First-principles data

CsKMnSe₄ (Cc, No. 9) | r2SCAN | cell volume per atom: 34.5 Å³ per atom
CdCr2O5 (P-1) | PBE | ρ: 5.16 g cm⁻³ | decomposition energy ΔEd (compound minus competing phases): 64 meV per atom | cohesive energy Ec: 4.73 eV atom⁻¹ | density of states at the Fermi level: 0.30 per eV per atom
LiZnN (F-43m) | PBE | ρ: 4.81 g cm⁻³ | decomposition energy ΔEd (compound minus competing phases): -71 meV per atom | cohesive energy Ec: 2.92 eV atom⁻¹ [measured: density 4.61 g/cm³ (antifluorite type)]
BaYb₄O₅ (R3̄m, No. 166) | HSE06 | theoretical Eg: 0.00 eV
Pr₂NiZrO₆ (P2₁/c, No. 14) | r2SCAN+U | cell volume per atom: 13.0 Å³ per atom
Hf₅Si₃B (P6₃/mcm, No. 193) | r2SCAN | ρ: 10.91 g cm⁻³ | cohesive energy Ec: 6.59 eV atom⁻¹ | density of states at the Fermi level: 0.573 per eV per atom
Cs₂KSb₃ (C2, No. 5) | HSEsol | theoretical min. direct gap: 1.54 eV | ρ: 4.11 g cm⁻³ | decomposition energy ΔEd (compound minus competing phases): 60 meV per atom
Sr2ScAsO6 (Fm-3m) | HSE06 | cell volume per atom: 11.8 Å³ per atom
Cs₂NaMnF₆ (I4/mmm, No. 139) | r2SCAN+U | compression modulus: 41 GPa
V₆GaSi (Pm3̄, No. 200) | PBE | formation enthalpy: -0.32 eV atom⁻¹
CsAuF3 (I4/mmm) | r2SCAN | formation enthalpy: -1.91 eV atom⁻¹
ordered FrI₀.₂₅Br₀.₇₅ (Im3̄m, No. 229) | r2SCAN+rVV10 | formation enthalpy: -1.92 eV atom⁻¹
EuIF (R3̄m, No. 166) | r2SCAN+rVV10 | ρ: 5.83 g cm⁻³ | decomposition energy ΔEd (compound minus competing phases): 138 meV per atom | cohesive energy Ec: 4.51 eV atom⁻¹
Ti₂BO₄ (Fd3̄m, No. 227) | PBE | theoretical Eg: 0.00 eV
RbSc2Cl6 (Fd-3m), no spin | r2SCAN | cell volume per atom: 31.4 Å³ per atom
HgPt2Se3 (P-3m1) | r2SCAN | G-modulus: 24 GPa | Young modulus: 64 GPa
MgMn₆In₄Ge₂ (Amm2, No. 38) | r2SCAN | cell volume per atom: 17.8 Å³ per atom
Na5Ni3F18 (C2) | r2SCAN+U | ρ: 3.07 g cm⁻³ | decomposition energy ΔEd (compound minus competing phases): 30 meV per atom
TiIrSi (P-62m) | r2SCAN | ρ: 10.29 g cm⁻³ | decomposition energy ΔEd (compound minus competing phases): 28 meV per atom | cohesive energy Ec: 6.53 eV atom⁻¹ | density of states at the Fermi level: 0.63 per eV per atom
SnNb2O6 (C2/c) | HSE06 | theoretical Eg: 2.66 eV [measured: band gap 2.4 eV]
YThN₂ (I4₁/amd, No. 141) | r2SCAN | ρ: 9.02 g cm⁻³ | decomposition energy ΔEd (compound minus competing phases): 20 meV per atom | cohesive energy Ec: 6.73 eV atom⁻¹ | density of states at the Fermi level: 0.27 per eV per atom
diphosphorus tetrabromide (P1̄, No. 2) | r2SCAN+D4 | formation enthalpy: -0.34 eV atom⁻¹
Mn₂CuH₅ (Imm2, No. 44) | r2SCAN | formation enthalpy: 0.06 eV atom⁻¹
TiTa₄N₅ (R3̄m, No. 166) | r2SCAN (remark: the magnetic order is undecided) | site magnetic moment (max.): 0.50 Bohr magnetons | magnetization: 0.09 T | magnitude of the spin polarization at the Fermi level: 66 % | E(lowest non-FM order) − E(FM): 0.0 meV per magnetic atom
Ti₃Hg₂Cd₃B₄ (P6̄m2, No. 187) | r2SCAN | ρ: 8.82 g cm⁻³ | decomposition energy ΔEd (compound minus competing phases): 35 meV per atom | cohesive energy Ec: 4.12 eV atom⁻¹ | density of states at the Fermi level: 0.33 per eV per atom
Ba₂LaCu₂TaO₈ (P4/mmm, No. 123) | r2SCAN | site magnetic moment (max.): 0.51 Bohr magnetons | magnetization: 0.00 T | E(lowest non-FM order) − E(FM): -73 meV per magnetic atom
Mn7S2Cl10 (P2/m) | r2SCAN+U+rVV10 | cell volume per atom: 21.8 Å³ per atom
Sr₂RuN₂ (I4/mmm, No. 139), compare: mixture | PBEsol against the same mixture | PBEsol energy relative to the mixture of competing phases: 70 meV per atom
AgHg₄O₄F (C2/c, No. 15) | DD-r2SCANH with spin-orbit coupling | difference between the lowest direct and fundamental band gaps (E_dir − Eg) in DD-r2SCANH: 0.01 eV
NiAs-type manganese(II) selenide | HSE06 | theoretical Eg: 2.11 eV [measured: MnSe (NaCl type, Fm-3m): band gap 2.5 eV]
rock-salt silver(I) chloride | r2SCAN+rVV10 | ρ: 5.72 g cm⁻³ | decomposition energy ΔEd (compound minus competing phases): -63 meV per atom | cohesive energy Ec: 2.91 eV atom⁻¹ [measured: density 5.59 g/cm³ (rock salt), cohesive energy 533.3 kJ/mol (enthalpy of atomisation at 298.15 K)]
sodium iodide (F4̄3m, No. 216) | HSE06 | formation enthalpy: -1.36 eV atom⁻¹ [measured: NaI (Fm-3m): formation enthalpy -288 kJ/mol (298 K)]